## Ir3Te8 (R-3)
r2SCAN+rVV10 results
formation energy from the elements: -0.30 eV atom⁻¹

## KMg4As3 (R-3m)
r2SCAN+rVV10 with independent particles and r2SCAN+rVV10's gap, where absorption reaches 1 per μm results
threshold energy hν for an absorption coefficient of 1 per micron: 1.79 eV

## Nb2B3Cl (Cmcm)
r2SCAN+rVV10 results
net magnetic moment μ: 0.00 μ_B/atom

## Sr3Pd2Bi2S (R-3m)
r2SCAN, from the Fermi surface results
mean plasma energy ħω_p: 3.77 eV

## Pd2HgPb2Bi (Fmm2)
isotropic Eliashberg theory in PBEsol results
superconducting critical temperature Tc from the isotropic Eliashberg equations: 0.5 K

## Sr2P2Se6 (P2_1/c)
r2SCAN results
formation energy from the elements: -1.14 eV atom⁻¹

## fergusonite LaNbO4 (C2/c)
r2SCAN results
highest Γ-point phonon frequency without LO–TO splitting: 803 1/cm
wavenumber of the most intense Raman band in the 120–400 cm⁻¹ region: 321 1/cm
dS/dΩ of the strongest Raman line within 120–400 cm⁻¹: 258.6 10⁻⁹ per cm and steradian
total Raman efficiency S_tot in the 120–400 cm⁻¹ window without LO lines: 704.2 10⁻⁹ per cm and steradian
area of the most intense Raman band in the 120–400 cm⁻¹ range as a percentage of the full-spectrum area: 19 %
measured: highest zone-centre phonon = 803.4 cm⁻¹ (monoclinic fergusonite, powder, 300 K, Raman spectroscopy)

## ZrBeB (Immm)
PBEsol with the coupling to phonons results
γ: 3.79 mJ/(mol K²)